Simulation summary

Sc4Mg5Pd2 in P2/m by DFT-r2SCAN => volume per atom 22.1 A^3/atom
YAg2IO6 in R-3 by DFT-r2SCAN => volume per atom 13.0 A^3/atom
C10H6Cd2O10 in C2/c by r2SCAN+rVV10 => volume per atom 9.9 A^3/atom; vs lab value: volume 10.29 Å³/atom (293 K, diffraction)
CdSb2 in Pna21 by r2SCAN+rVV10 => volume per atom 35.3 A^3/atom
RbAu2In2 in C2/m by DFT-r2SCAN => volume per atom 27.7 A^3/atom
SrMgCu2 in Pmmn by DFT-r2SCAN => volume per atom 22.9 A^3/atom
C-type AlP3O9 in Cc by DFT-r2SCAN => volume per atom 11.5 A^3/atom; vs lab value: volume 11.39 Å³/atom (diffraction)
Ti4VIr3 in Pmmm by DFT-r2SCAN => volume per atom 14.7 A^3/atom
LaMg4 in Immm by DFT-r2SCAN => volume per atom 26.4 A^3/atom
Mg4IrPt2 in R-3m by DFT-r2SCAN => volume per atom 17.1 A^3/atom
Ag5Fe2F12 in C2/m by r2SCAN+U => volume per atom 14.5 A^3/atom
Bi3GaSe6 in Cmc2_1 by r2SCAN+rVV10 => volume per atom 27.7 A^3/atom
Ti6NiZn5 in Immm by DFT-r2SCAN => volume per atom 15.1 A^3/atom
Sr4SbAsBr2 in P2/m by r2SCAN+rVV10 => volume per atom 34.4 A^3/atom
NaCdVCl6 in P-31c by r2SCAN+U+rVV10 => volume per atom 23.7 A^3/atom
SrScAu2 in Fm-3m by DFT-r2SCAN => volume per atom 23.1 A^3/atom
filled skutterudite LaPt4Ge12 by DFT-r2SCAN => volume per atom 19.1 A^3/atom
LaRuAsN in P4/nmm by DFT-r2SCAN => volume per atom 17.3 A^3/atom
MgAg2Sb in P4/mmm by DFT-r2SCAN => volume per atom 19.9 A^3/atom
CaRu2GeP in I4mm by DFT-r2SCAN => volume per atom 16.9 A^3/atom
Li2Cu2NpS4 in C2/m by DFT-r2SCAN => volume per atom 18.6 A^3/atom
Sr2Pd5Cu5 in Pmmm by DFT-r2SCAN => volume per atom 17.0 A^3/atom
BaC6 in P6_3/mmc by DFT-r2SCAN => volume per atom 12.2 A^3/atom
Ra2AmIrO6 in Fm-3m by DFT-r2SCAN => volume per atom 15.4 A^3/atom
K4LaCe3S8 in R-3m by r2SCAN+rVV10 => volume per atom 28.1 A^3/atom
Cs4K2CuSi2O8 in P4_2/mnm by r2SCAN+U => volume per atom 19.7 A^3/atom; vs lab value: volume 19.41 Å³/atom (diffraction)
CsCr(CO3)2 in R-3 by r2SCAN+U => volume per atom 13.8 A^3/atom
Y2CdGe2 in P4/mbm by DFT-r2SCAN => volume per atom 22.4 A^3/atom
In2NpCl8 in C2/m by r2SCAN+rVV10 => volume per atom 29.7 A^3/atom
C2H6O2S in Cmcm by r2SCAN+rVV10 => volume per atom 8.9 A^3/atom; vs lab value: volume 9.22 Å³/atom (4 K, diffraction)
Co3Rh5 in Cmmm by DFT-r2SCAN => volume per atom 13.0 A^3/atom
Li4ThU3Se8 in R-3m by DFT-r2SCAN => volume per atom 24.4 A^3/atom